LaInS$_{3}$ [Pnma, orthorhombic] by r²SCAN -> total magnetic moment per atom 0.00 μB/atom
YCo$_{3}$B$_{2}$ (11-21) surface [P6/mmm, hexagonal] by RPBE -> RPBE molecular adsorption energy of N$_{2}$ -1.11 eV
In$_{3}$AlAs$_{4}$ [I-42m, tetragonal] by HSE -> total magnetic moment per atom 0.00 μB/atom
CaLu$_{2}$O$_{4}$ [Fd-3m, cubic] by r²SCAN -> total magnetic moment per atom 0.00 μB/atom
ScWN3 [R3c] by HSE -> average volume per atom 11.5 Å³/atom
Hf$_{2}$Sn$_{2}$C [P6$_{3}$/mmc, hexagonal] by r²SCAN -> theoretical density 10.50 g/cm^3, formation energy with respect to competing phases 60 meV atom⁻¹, cohesive energy per atom 5.98 eV per atom, DOS at E$_{F}$ 0.22 per eV per atom
Sr$_{2}$Al$_{2}$S$_{5}$ [Cmcm, orthorhombic] by HSE -> E$_{f}$ -1.72 eV per atom
Ti$_{4}$C$_{3}$N [C2/m, monoclinic], isolated Cu solute atom by r²SCAN -> solution energy of Cu 2.68 eV, solution enthalpy ΔH$_{sol}$ of Cu at the solid solubility limit 2.68 eV, ΔV$_{rel}$(Cu) 10.3 Å³, heat of solution at saturation minus that from the element 0.00 eV
corundum-type Ir$_{2}$O$_{3}$ by r²SCAN -> average volume per atom 11.0 Å³/atom
WMo$_{2}$C$_{2}$O$_{2}$ (11-20) surface [R-3m, rhombohedral] by r²SCAN -> surface formation energy 3.20 J m⁻²
HfSn3O8 [Cmmm] by r²SCAN -> r2SCAN electronic dielectric constant 4.14
SrC$_{2}$ [P3$_{1}$21, trigonal] by HSE -> n-type Fermi surface complexity factor N$_{v}$*K* from HSE06 3.6, HSE06 conduction-band effective mass in the light-mass direction 0.52 mₑ, HSE06 electron effective mass along the heaviest direction 0.72 mₑ, smallest HSE06 direct gap between the first and second conduction bands near the band edge 1.05 eV, assured n-type complexity factor calculated with the HSE06 hybrid functional 3.6, assured DOS mass m$_{d}$* for electrons from HSE06 1.35 mₑ
Sc$_{4}$SeS$_{4}$ (110) surface [I4/m, tetragonal] by r²SCAN -> r²SCAN adsorption energy E$_{ads}$ of molecularly adsorbed H$_{2}$ -0.25 eV
Li2Al2W3TeO16 [P1] by DD-r2SCANH with spin-orbit coupling -> DD-r²SCANH direct–fundamental gap difference E$_{g}$,dir − E$_{g}$ 0.00 eV
CsLaTaNbO$_{7}$ [Pc, monoclinic] by r²SCAN -> E$_{f}$ -3.17 eV per atom
Mg$_{8}$Ni$_{5}$O$_{16}$ [Pmmm, orthorhombic] by HSE -> maximum on-site magnetic moment 1.65 Bohr magnetons, volume magnetization μ$_{0M}$ 0.00 T, min(E$_{non}$-FM) − E$_{FM}$ -89 meV per magnetic atom
Be$_{2}$Si$_{2}$As$_{3}$P [C2, monoclinic] by r2SCAN+rVV10 -> total magnetic moment per atom 0.00 μB/atom
TaNb$_{29}$O$_{31}$ (130) surface [P4, tetragonal] by r²SCAN -> surface formation energy 1.53 J m⁻²
Ta$_{2}$HS [P4/nmm, tetragonal] by r2SCAN+rVV10 -> calculated band gap 0.00 eV
HgAu$_{7}$TcSb$_{7}$F$_{48}$ [P1, triclinic] by r2SCAN+rVV10 (remark: the magnetic order is undecided) -> maximum on-site magnetic moment 1.62 Bohr magnetons, volume magnetization μ$_{0M}$ 0.04 T, min(E$_{non}$-FM) − E$_{FM}$ 0.0 meV per magnetic atom
PbZn$_{2}$O$_{4}$ [P4$_{1}$22, tetragonal] by r2SCAN+rVV10 -> shear modulus 53 GPa, Young's modulus 142 GPa
Ba$_{2}$PdH$_{4}$ (10-1) surface [P2$_{1}$/m, monoclinic] by r2SCAN+rVV10 -> surface formation energy 0.56 J m⁻²
Cu3Au-type Pt$_{3}$Pb (221) surface by r²SCAN -> surface formation energy 1.10 J m⁻²
Tl$_{5}$Bi$_{3}$O [I4/mcm, tetragonal] by r2SCAN+rVV10 -> total magnetic moment per atom 0.00 μB/atom
Pb$_{12}$Ti$_{10}$NbTcO$_{36}$ [Fmm2, orthorhombic] by r²SCAN -> calculated band gap 0.50 eV
AcIr2Si2 [P21/c] by r²SCAN -> E$_{f}$ -1.08 eV per atom
WSi2O6 [C2/c] by r2SCAN+U -> total magnetic moment per atom 0.00 μB/atom
Gd$_{2}$YHO$_{3}$ClF (0001) surface [P-3m1, trigonal] by r2SCAN+rVV10 -> surface formation energy 0.15 J m⁻²
CsCl-type CoGa by r²SCAN -> average volume per atom 11.7 Å³/atom; vs experiment: volume = 11.92 Å³/atom (diffraction)
CaAl$_{4}$O$_{7}$ [Cmcm, orthorhombic] by r²SCAN -> average volume per atom 9.3 Å³/atom; vs experiment: CaAl4O7 (C2/c): volume = 12.43 Å³/atom (diffraction)
Li$_{5}$TaMo$_{5}$Se$_{8}$ [P1, triclinic] by r2SCANh -> calculated minimum direct band gap 1.86 eV, calculated E$_{g}$^SOC 1.79 eV, theoretical density 6.32 g/cm^3, formation energy with respect to competing phases 46 meV atom⁻¹
CdZn$_{2}$O$_{3}$ [Cc, monoclinic] by r²SCAN -> shear modulus 30 GPa, Young's modulus 84 GPa